{"formula": "ditellurium iodide", "sg": "P4/nmm", "case": "compare: structure", "experiment": "Te2I (Pnma): volume = 35.98 Å³/atom (diffraction)", "xc": "DFT (PBEsol)", "V0 (PBEsol) [Å³ per atom]": 36.59, "E_f (PBEsol) [eV atom⁻¹]": -0.005}
{"formula": "rock-salt YTe", "sg": "Fm-3m", "case": "compare: structure", "experiment": "volume = 28.30 Å³/atom (diffraction)", "xc": "DFT (PBEsol)", "V0 (PBEsol) [Å³ per atom]": 28.09, "E_f (PBEsol) [eV atom⁻¹]": -1.378}
{"formula": "Sr₂Al₂O₅", "sg": "Ima2", "case": "compare: mixture", "xc": "DFT (PBEsol)", "V0 (PBEsol) [Å³ per atom]": 12.34, "E_f (PBEsol) [eV atom⁻¹]": -3.016}
{"formula": "BaAu5", "sg": "P6/mmm", "case": "compare: elements", "experiment": "volume = 21.23 Å³/atom (diffraction)", "xc": "DFT (PBEsol)", "V0 (PBEsol) [Å³ per atom]": 21.38, "E_f (PBEsol) [eV atom⁻¹]": -0.438}
{"formula": "Dy6Ni16Si7", "sg": "Fm-3m", "case": "compare: mixture", "xc": "DFT (PBEsol)", "remark": "4f levels left out", "V0 (PBEsol) [Å³ per atom]": 13.49, "E_f (PBEsol) [eV atom⁻¹]": -0.737}
{"formula": "sodium lanthanum titanate", "sg": "P2₁/m", "case": "compare: structure", "xc": "DFT (PBEsol)", "V0 (PBEsol) [Å³ per atom]": 12.09, "E_f (PBEsol) [eV atom⁻¹]": -3.085}
{"formula": "WAl₁₂", "sg": "Im3̄", "case": "compare: mixture", "xc": "DFT (PBEsol)", "V0 (PBEsol) [Å³ per atom]": 16.47, "E_f (PBEsol) [eV atom⁻¹]": -0.069}
{"formula": "BeUO₄", "sg": "Cmcm", "case": "compare: mixture", "xc": "DFT (PBEsol)", "V0 (PBEsol) [Å³ per atom]": 12.22, "E_f (PBEsol) [eV atom⁻¹]": -2.872}